DFT results

Calculations on RhPtCu2 (P4/mmm) with DFT (PBEsol) (remark: without LO-TO splitting) yield a top optical phonon of 242 cm⁻¹. With DFT (r2SCAN), we obtain for Ba3Ca3GaBiO2 (P-4m2) (remark: doubtful) a density of states within about 0.2 eV of the Fermi level of 0.133 states/eV per atom. With PET-OMAD-S (machine-learned potential), we obtain for HfSe2 (hafnium(IV) selenide) (P2_1/c) ((100)-plane biaxial strain: -2%) a volume of 21.6 Å³ per atom. With DFT (PBEsol), we obtain for Ni2AuAlSb2 (R3m) ((0001)-plane biaxial strain: -2.4%) a lattice constant a of 4.061 Å, a lattice constant c of 21.69 Å, a density of 9.406 g/cm³, a mean distance to the nearest neighbour of 2.520 Å, a shortest distance from Sb to its first shell of neighbours of 2.469 Å and a longest distance from Sb to its first shell of neighbours of 3.008 Å. When unstrained AgAlTe2 (I-42d) is measured, the volume is 29.31 Å³/atom (diffraction). With PET-OMAD-S (machine-learned potential), we obtain for AgAlTe2 (silver aluminium telluride) (I-42d) (+3% uniaxial deformation along [100]) a volume of 30.2 Å³ per atom. Calculations on ScGe2SbSe5 (P3m1) with SCAN yield a hole mass (harmonic mean over directions) of 0.472 m_e. With DFT (PBEsol), we obtain for antiperovskite Sr3SnO (Pm-3m) an energy of formation of -1.59 eV per atom. Calculations on Hg3ZnTe4 (P-4m2) (+2.4% biaxial strain in the (001) plane) with DFT (r2SCAN) yield a volume of 34.1 Å³ per atom. Calculations on LiNiP (Pnma) with PET-OMat-S (machine-learned potential) yield a lowest optical phonon at the zone centre (negative if imaginary) of 124.2 cm⁻¹. With MACE-MPA-0 (machine-learned potential), we obtain for CdSc2SnO6 (P-6m2) a volume of 13.6 Å³ per atom. As measured, unstrained CuS2 (Pa-3) has a volume of 16.17 Å³/atom (diffraction). With DFT (r2SCAN), we obtain for CuS2 (Pa-3) (-1% uniaxial strain along [111]) a volume of 16.0 Å³ per atom. With rev-vdW-DF2, we obtain for ordered Sn0.5Ge0.5Se0.25Te0.75 (Pm) a lattice constant a of 4.570 Å, a lattice constant b of 4.256 Å, a lattice constant c of 11.92 Å, a density of 6.050 g/cm³, a mean distance to the nearest neighbour of 2.757 Å and a β of the conventional cell of 90.37 °. With DFT (r2SCAN), we obtain for HfZr2TaTe8 (P2/m) a density of states within about 0.4 eV of the Fermi level of 0.374 states/eV per atom. With MACE-MPA-0 (machine-learned potential), we obtain for Ag2PbTe3 (Cc) an energy of formation of -0.10 eV per atom. With DFT (PBEsol), we obtain for MgCd3Hg3Te7 (R3m) ((0001)-plane biaxial strain: +1%) an energy relative to the unstrained cell of 1.425 meV/atom and a mean in-plane stress, positive in tension of 0.706 GPa. Calculations on Ir2Cu (I4/mcm) ((001)-plane biaxial strain: +2%) with DFT (PBEsol) yield a strain normal to the (001) plane of -1.818 %. Calculations on ordered Ga0.5Al0.5P0.5Sb0.5 (P3m1) with rVV10 yield a lowest optical phonon at the zone centre (negative if imaginary) of 54.07 cm⁻¹. Calculations on ordered Ge0.125Si0.875 (P3m1) with TPSS (remark: doubtful: it includes the strain energy of another functional's geometry) yield an energy of formation of 0.02 eV per atom. Calculations on PtOTe (P3m1) with DFT (PBE) yield an energy of formation of -0.23 eV per atom. With PET-OMat-S (machine-learned potential), we obtain for PtZnOSe (R3m) a bulk modulus of 88 GPa. With GFN1-xTB (tight binding), we obtain for ordered In0.2Ga0.6Al0.2N (R3m) a volume of 13.6 Å³ per atom. Calculations on TbCoGa5 (P4/mmm) ((100)-plane biaxial strain: +1.2%) with DFT (PBE) yield a density of states within about 0.2 eV of the Fermi level of 0.933 states/eV per atom, a spin polarisation near the Fermi level of -68.86 %, a largest spin moment on one atom of 5.735 μB, an energy relative to the unstrained cell of 2.903 meV/atom and a mean in-plane stress, positive in tension of 2.167 GPa. Calculations on tetragonal BaNi2As2 with MACE-MPA-0 (machine-learned potential) yield a volume of 20.2 Å³ per atom. Calculations on IrSi (Pm-3m) (on the lattice of CoSi) with DFT (PBE) yield a density of states within about 0.2 eV of the Fermi level of 0.940 states/eV per atom and a mean Fermi velocity of 3.906 10⁵ m/s.